DFT results

| Formula | Space group | Case | Functional | Remark | Result | lab value |
|---|---|---|---|---|---|---|
| Zr$_3$IrCoNiAl$_3$ | P-62c | - | r2SCAN+rVV10 | - | electronic DOS in a window of about ±0.4 eV centered on the Fermi energy 0.495 states/eV per atom | - |
| RuIn3 | P42/mnm | +2% biaxial strain in the (110) plane | PBEsol+DMFT | - | max. long-lived d moment (PM state) 0.000 μ_B; largest unscreened (instantaneous) d-shell local moment 1.457 μ_B | - |
| SrMnIrAs2 | F222 | +1.6% uniaxial strain along [001], other dimensions held | optPBE-vdW | - | calculated band gap 0.00 eV | - |
| triclinic C₁₂H₈Br₂AgN₄ | No. 2 | - | MS-B86bl | doubtful: a missing or small moment may come from starting with too little spin, or none | electronic DOS in a window of about ±0.4 eV centered on the Fermi energy 0.104 states/eV per atom | - |
| CsAg3F6 | Cmmm | - | DFT-LDA | - | atomic volume 16.4 Å³ per atom | - |
| Hf$_3$V$_4$N$_7$ | C2/m | - | GGA-PBEsol | without LO-TO splitting | top zone-centre optical mode 734 cm^-1 | - |
| Cd2SnPbP3As | P1 | - | MACE-MPA-0 (machine-learned potential) | - | atomic volume 28.0 Å³ per atom | - |
| MnGe | P213 | -3% uniaxial strain along [001] | HSE | - | electronic DOS in a window of about ±0.2 eV centered on the Fermi energy 0.365 states/eV per atom; spin polarization ratio near the Fermi energy -15.13 %; largest single-site spin moment (m$_{max}$) 3.034 μ_B | MnGe (P213): ordered moment 1.81 μB (for Mn, in a model of a helix of constant moment, at 1.8 K, by neutron diffraction, on a powder) |
| Sr$_2$Lu$_2$O$_5$ | P4/mmm | - | HSE | - | effective mass of electrons 0.37 m_e | - |
| Sr$_2$Ag$_2$MgO$_2$Se$_2$ | I4/mmm | - | HSE | - | heat of formation -1.77 eV atom⁻¹ | - |
| Zr$_3$AlTe | Cmcm | - | OFR2 | - | electronic DOS in a window of about ±0.2 eV centered on the Fermi energy 0.805 states/eV per atom | - |
| MgPdAu6 | I4/mmm | - | r²SCAN | - | heat of formation -0.27 eV atom⁻¹ | - |
| NiCuAl$_2$ | Imm2 | +1% isotropic strain within the (001) plane | EAM (force field) | doubtful: it relaxed to a cell whose proportions differ from the given one's by over 8% | atomic volume 14.2 Å³ per atom | - |
| 15R-zinc sulfide | - | +1.5% isotropic strain within the (0001) plane | GGA-PBEsol | - | effective mass of electrons 0.17 m_e | unstrained ZnS (phase not stated): electron mass 0.27 m_e (300 K, zincblende and wurtzite not distinguished) |
| Mn$_2$Ga$_5$ | P4/mbm | (001) biaxial strain, ε$_∥$ = -4.5%, ε$_⊥$ = 0 | r²SCAN | - | total magnetic moment per atom 0.69 μ_B/atom | unstrained Mn2Ga5 (P4/mbm): saturation moment per atom 0.3871 μB (magnetisation measurement) |
| Cu$_3$Ni | P4/mmm | - | r²SCAN | - | electronic DOS in a window of about ±0.2 eV centered on the Fermi energy 0.520 states/eV per atom; average Fermi velocity 5.382 10⁵ m/s | - |
| Hf$_8$Ni$_4$As$_3$P | Cm | +1.5% isotropic strain within the (001) plane | HSE | - | electronic DOS in a window of about ±0.4 eV centered on the Fermi energy 0.467 states/eV per atom | - |
| B$_6$As$_5$Sb | Cm | -1% isotropic strain within the (001) plane | r²SCAN | - | hole effective mass (harmonic mean over directions) 0.224 m_e; strain energy E$_s$ 2.929 meV per atom; half-trace of the in-plane stress tensor (compression negative) -3.236 GPa | - |
| BaHSI | P6$_3$mc | - | MS-B86bl | - | effective mass of electrons 0.87 m_e | - |
| MnPdP | P-62m | up-up-down magnetic order | HSE | - | calculated band gap 0.00 eV | - |
| Zr$_2$Ir | I4/mcm | - | r²SCAN | - | electronic DOS in a window of about ±0.2 eV centered on the Fermi energy 0.978 states/eV per atom | - |
| Na$_3$ScCl$_6$ | R3 | - | HLE17 | doubtful | hole effective mass (harmonic mean over directions) 6.909 m_e | - |
| Ti$_3$Ni$_2$Al | P4/mmm | - | r²SCAN | - | stiffness matrix element C33 203.7 GPa; stiffness matrix element C44 57.50 GPa; Hill-averaged Poisson ratio 0.350; longitudinal wave speed c$_L$ in a polycrystal 6.104 km/s; transverse sound velocity v$_t$ of the polycrystalline aggregate 2.934 km/s; Debye temperature from elastic wave velocities 404.6 K | - |
| C$_{10}$H$_{14}$N$_4$O$_3$ | P-1 | at a pressure of 2 GPa | HSE12s | - | calculated direct band gap 3.454 eV | - |